Computed values

Sr4Al6O12Te (I-43m)
functional: HSE06
atomic volume: 18.0 Å^3/atom

Fe3Pd5 (P4/mmm), -0.8% uniaxial strain along [100]
functional: MEAM (force field)
atomic volume: 13.9 Å^3/atom

Ag2ScNaCl6 (R3, rhombohedral), pressure: 6 GPa
functional: PBEsol
atomic volume: 20.4 Å^3/atom

MgZrPd2 (P4/mmm)
functional: PBEsol
atomic volume: 17.0 Å^3/atom

CuRh8 (I4/mmm, tetragonal), pressure: 16 GPa
functional: r2SCAN
atomic volume: 12.9 Å^3/atom

CsCl-type PdMn, (001) plane strained biaxially by +2.4%
functional: HSE06
remark: not the ground state
atomic volume: 15.7 Å^3/atom
expt.: unstrained PdMn (Pm-3m): volume = 15.63 Å³/atom (diffraction)

SrPd5Ge2 (Immm), at 9 GPa
functional: MACE-MPA-0 (machine-learned potential)
atomic volume: 17.0 Å^3/atom

Si5Ge4Sn (Imm2), at 2 GPa
functional: HSE06
atomic volume: 21.9 Å^3/atom